DFT results

We ran HSE03 on rock-salt strontium sulphide (Fm-3m) and found that its calculated band gap is 3.16 eV. In experiments on it, the band gap is 4.1 eV.